| Formula | Symmetry | System | Theory | Remark | Result | experimental value |
|---|---|---|---|---|---|---|
| ordered Ge$_{0.5}$Si$_{0.5}$O$_2$ | No. 65 | - | GGA-PBE | - | calculated band gap 2.9 eV | - |
| zinc-blende HgTe | - | - | GGA-PBE | - | volume 37 Å³ per atom | volume = 33.70 Å³/atom (diffraction) |
| ordered Zr$_{0.5}$Ti$_{0.5}$Si | No. 26 | -1% uniaxial deformation along [001] | GGA-PBEsol | - | density of states within about 0.2 eV of the Fermi level 0.291 states/eV per atom; energy relative to the unstrained cell 0.879 meV/atom; uniaxial stress, positive in tension -1.775 GPa | - |
| β-Mg$_2$P$_2$O$_7$ | No. 12 | - | GGA-PBEsol | - | lattice constant a 6.447 Å; lattice constant b 8.302 Å; lattice constant c 4.511 Å; density 3.147 g/cm³; mean distance to the nearest neighbour 1.629 Å; β of the conventional cell 103.4 ° | Mg2P2O7 (monoclinic, P21/c): density = 3.058 g/cm³ |
| ScGa$_2$AlO$_6$ | No. 148 | ordering with R$\bar{3}$ symmetry, 0% of pairs unlike | GGA-PBEsol | doubtful: it includes the strain energy of another functional's geometry | formation energy -2.7 eV per atom | - |
| ordered Ba$_{0.5}$Sr$_{0.5}$O$_{10}$ | No. 89 | +2% uniaxial deformation along [110] | LDA | - | density of states within about 0.4 eV of the Fermi level 0.593 states/eV per atom | - |
| ferroelectric orthorhombic ZrO$_2$ | - | -1% isotropic strain within the (001) plane | GW (G0W0@PBE) | - | calculated band gap 5.4 eV | unstrained ZrO2 (phase not stated): band gap = 5.8 eV |
| Mg3As2 | Pn-3m | +0.8% biaxial strain in the (001) plane | GGA-PBEsol | without LO-TO splitting | highest zone-center phonon frequency 355 cm⁻¹ | - |
| AgNi | No. 156 | lattice fixed to that of AgCu | GGA-PBEsol | - | net magnetic moment 0.3 μB per atom | - |
| LiCoGa$_2$ | No. 225 | - | SevenNet-0 (machine-learned potential) | - | shear modulus (Hill average) 18.12 GPa; Young's modulus (Hill average) 51.42 GPa; elastic constant C11 112.0 GPa; elastic constant C12 101.9 GPa; elastic constant C44 39.41 GPa; Poisson's ratio (Hill average) 0.419 | - |
| MgCd$_2$ZnSe$_4$ | No. 160 | lattice fixed to that of MgCd$_2$ZnS$_4$ | r²SCAN | - | mean distance to the nearest neighbour 2.438 Å; mean distance from the Se site to its 4 nearest neighbours 2.474 Å | - |
| Sn$_2$PbSi | No. 160 | uniaxially strained by +2% along [0001], zero transverse strain | MACE-MPA-0 (machine-learned potential) | - | energy relative to the unstrained cell 2.375 meV/atom; uniaxial stress, positive in tension 1.139 GPa | - |
| Pb$_2$CGe | No. 115 | - | PBE+D3 | - | density of states within about 0.2 eV of the Fermi level 0.336 states/eV per atom | - |
| MgSnO2 | P21/m | -0.5% uniaxial strain along [010] | GGA-PBEsol | - | longest distance from Mg to its first shell of neighbours 2.023 Å; mean transverse strain 0.102 % | - |
| NbAs | No. 109 | +1.5% uniaxial deformation along [100] | GGA-PBE | - | volume 18 Å³ per atom | unstrained NbAs (I41md): volume = 17.39 Å³/atom (diffraction) |
| MnCoF$_4$ | No. 65 | +0.8% uniaxial deformation along [100] | MACE-MPA-0 (machine-learned potential) | - | volume 13 Å³ per atom | - |